Computed values

Sn2Sb2Te5 [P-3m1] | rev-vdW-DF2 (remark: doubtful: the gap is so narrow that the bands may be crossed or inverted) | computed band gap 0.1 eV
Mg3S2Te [P-3m1] | WC (remark: doubtful: the gap is so narrow that the bands may be crossed or inverted) | computed band gap 0.1 eV
trigonal In3Ga3P2As4 [P3m1] | DFT-HSE06 | computed band gap 0.8 eV
C6H6BrN [P21/m] | HSE06+D3(BJ) | computed band gap 4.8 eV
monoclinic Na3CrH6 [C2/m], (001)-plane biaxial strain: -1.5%, cell clamped out of plane | DFT-HSE06 | computed band gap 4.5 eV
tetragonal Cu2CdGeSe4, (100)-plane biaxial strain: -4.5%, cell clamped out of plane | r²SCAN0 | computed band gap 2.0 eV; vs lab value: unstrained Cu2CdGeSe4 (I-42m): band gap = 1.14 eV (powder, external quantum efficiency edge)
1T-Nb2CS2, under 0.5 GPa pressure | optB86b-vdW | computed band gap 0.0 eV; vs lab value: Nb2CS2 (MXene) at ambient pressure: band gap = 0 eV (a metal, no gap)
Rb2SnPbAsBi [P3m1], P3m1 order with 0% unlike pairs | DFT-HSE06 | computed band gap 0.5 eV
tetragonal AgAlSe2 [P42/m] | DFT-HSE06 | computed band gap 3.6 eV; vs lab value: AgAlSe2 (I-42d): band gap = 2.55 eV
monoclinic Au7In2Ga2 [C2/m], under 15 GPa pressure | DFT-HSE06 | computed band gap 0.0 eV
rock-salt ZnS [Fm-3m] | BEEF-vdW | computed band gap 0.0 eV; vs lab value: ZnS (phase not stated): band gap = 3.6 eV (300 K)
monoclinic Nb4Te7Se [Cm] | TPSS | computed band gap 0.0 eV